Simulation summary

Task: estimate the revTPSS result for Co3NiGeSi3 (R3) (+1% biaxial strain in the (0001) plane).
Answer: mean density of states in a window of roughly ±0.2 eV centred on E_F 0.390 states/eV per atom

Task: estimate the revTPSS result for HgIn2Te4 (Aem2) (remark: doubtful: it includes the strain energy of another functional's geometry).
Answer: heat of formation -0.24 eV/atom

Q: What does DFT (PBE) give for cubic nickel (Fm-3m) (spins ferromagnetic)?
A: The mean density of states in a window of roughly ±0.4 eV centred on E_F is 1.490 states/eV per atom, the spin polarization ratio near the Fermi energy is -66.58 %, the maximum local spin moment is 0.664 μ_B, the direction-averaged Drude plasma frequency is 7.230 eV and the direction-averaged ρλ is 4.003 10⁻¹⁶ Ω m².
When Ni (Fm-3m) is measured, the plasma energy is 4.88 eV (Drude fit by eye to infrared optical constants) and the product of resistivity and mean free path is 18.3 10⁻¹⁶ Ω m² (film, 295 K, by Fuchs' model, Fuchs-Sondheimer fit of resistivity against thickness). When Ni (fcc, Fm-3m) is measured, the ordered moment is 0.6 μB (for Ni, 0 K, neutron diffraction).

Task: estimate the rev-vdW-DF2 result for GeH2 (P43212) (+2.25% shear strain between [100] and [001]).
Answer: mean NN distance 1.668 angstrom, shortest center-to-vertex distance in the H coordination polyhedron 1.667 angstrom and longest H–neighbour distance in the first coordination sphere 1.670 angstrom

Q: What does revPBE give for GeSi5N8 (Pm) (+3% biaxial strain in the (001) plane)?
A: The harmonic mean of the directional hole effective masses is 1.039 m₀.

Q: What does GFN1-xTB (tight binding) give for Ge3C5 (P-43m)?
A: The G_VRH is 142.4 GPa, the E_VRH is 350.0 GPa, the C11 is 367.4 GPa, the C12 is 138.8 GPa, the C44 is 165.0 GPa and the ν_H is 0.229.

Task: estimate the EAM (force field) result for trigonal NiAgAl3 (P3m1) (+2.4% biaxial strain in the (0001) plane) (remark: doubtful: it relaxed to a cell whose proportions differ from the given one's by over 8%).
Answer: cell volume per atom 17.4 Å3/atom

Q: What does mBJ give for Pb2ZrTiO6 (Pmm2) (started as Pmm2)?
A: The theoretical bandgap is 2.88 eV.

Task: estimate the DFT (PBE) result for tetragonal MnCoNi6 (P4/mmm).
Answer: cell parameter a 3.544 angstrom, lattice parameter c 7.120 angstrom, ρ 8.652 g/cm3 and mean NN distance 2.488 angstrom

Task: estimate the DFT (PBE) result for trigonal WMoN2 (P-3m1) (+1.5% shear strain between [1-100] and [0001]).
Answer: mean density of states in a window of roughly ±0.2 eV centred on E_F 0.433 states/eV per atom and average electron speed at the Fermi level 7.413 10⁵ m/s

Q: What does r²SCAN+D3(BJ)-ATM give for orthorhombic KLiAu2S2 (Amm2) (-0.8% biaxial strain in the (001) plane)?
A: The E_strain is 0.352 meV per atom and the mean in-plane normal stress in the tension-positive convention is -0.311 GPa.

Q: What does rev-vdW-DF2 give for BiGaSb2Te6 (R3m) (on the lattice of BiInSb2Te6)?
A: The mean density of states in a window of roughly ±0.2 eV centred on E_F is 0.180 states/eV per atom.

Task: estimate the PBE+D3(BJ) result for trigonal Mo4S4Se3Te (P3m1).
Answer: cell parameter a 3.236 angstrom, lattice parameter c 25.00 angstrom, ρ 6.419 g/cm3, mean NN distance 2.461 angstrom, shortest center-to-vertex distance in the S coordination polyhedron 2.399 angstrom and longest S–neighbour distance in the first coordination sphere 2.411 angstrom

Task: estimate the PET-MAD-S 1.6 (machine-learned potential) result for monoclinic Ag6STeBr2 (C2) (remark: doubtful: it relaxed to a cell whose proportions differ from the given one's by over 8%; without LO-TO splitting).
Answer: highest-frequency Γ mode without LO–TO splitting 286 cm-1

Q: What does DFT-LDA give for trigonal titanium(IV) sulfide (P-3m1) (+1.2% biaxial strain in the (0001) plane)?
A: The minimum optical phonon frequency ω_min at the Γ point (imaginary modes negative) is 184.4 cm-1.

Q: What does HSE06 hybrid DFT give for antiperovskite Ni2Fe2N (P4/mmm)?
A: The net spin moment is 1.42 μB/atom.

Task: estimate the MACE-MPA-0 (machine-learned potential) result for CoZnO2 (P3m1) (P3m1 order with 50% unlike pairs).
Answer: configurational energy relative to the ordered P3m1 structure containing 33% unlike pairs 3.831 meV per atom

Q: What does PET-OMAD-S (machine-learned potential) give for orthorhombic Al3B3N5As (Amm2)?
A: The heat of formation is -0.41 eV/atom.

Task: estimate the r2SCAN meta-GGA result for rhombohedral Bi4Mn3FeO12 (R3).
Answer: net spin moment 0.35 μB/atom

Q: What does PET-OMat-S (machine-learned potential) give for hexagonal TaRuN2 (P6_3/mmc)?
A: The incompressibility is 329 GPa.

Task: estimate the DFT (PBEsol) result for trigonal Ag2Au7Sn3 (P3m1).
Answer: heat of formation -0.05 eV/atom

Q: What does DFT (PBEsol) give for monoclinic Nb2W2As3P5 (Cm) (-1% uniaxial strain along [010])?
A: The theoretical bandgap is 0.00 eV.

Q: What does PBE+SOC give for hexagonal La2AlAs3 (P-6m2) (on the lattice of Y2AlAs3)?
A: The mean density of states in a window of roughly ±0.2 eV centred on E_F is 0.596 states/eV per atom.

Task: estimate the MACE-MPA-0 (machine-learned potential) result for monoclinic BaAu2PbO4 (C2/m) (-0.75% biaxial strain in the (001) plane).
Answer: cell volume per atom 19.9 Å3/atom

Task: estimate the PET-OMat-S (machine-learned potential) result for monoclinic Co2PdNiGe4 (Pm).
Answer: incompressibility 139 GPa

Q: What does LDA (VWN)+U give for orthorhombic CoNiF4 (Cmmm) (+1.2% biaxial strain in the (001) plane)?
A: The maximum local spin moment is 2.736 μ_B.

Q: What does DFT (PBEsol) give for trigonal In3GaN4 (P3m1) (+1% biaxial strain in the (0001) plane)?
A: The cell volume per atom is 14.7 Å3/atom.

Task: estimate the LAK result for a 2D slab of Ga4Se3S (remark: doubtful: it includes the strain energy of another functional's geometry).
Answer: heat of formation -0.71 eV/atom

Q: What does r2SCAN meta-GGA give for trigonal Si3Ge2Sn (P3m1) (+0.5% biaxial strain in the (0001) plane)?
A: The E_strain is 0.574 meV per atom and the mean in-plane normal stress in the tension-positive convention is 0.889 GPa.

Q: What does rSCAN give for monoclinic In4P3As (Cm) (+1.5% biaxial strain in the (001) plane)?
A: The conduction-band effective mass is 0.05 m₀.

Q: What does r2SCAN meta-GGA give for cubic Cu2AuAl (Fm-3m)?
A: The mean density of states in a window of roughly ±0.2 eV centred on E_F is 0.247 states/eV per atom and the average electron speed at the Fermi level is 13.06 10⁵ m/s.

Q: What does DFT (PBE) give for L12 Fe3Ga (spins ferromagnetic)?
A: The net spin moment is 1.75 μB/atom.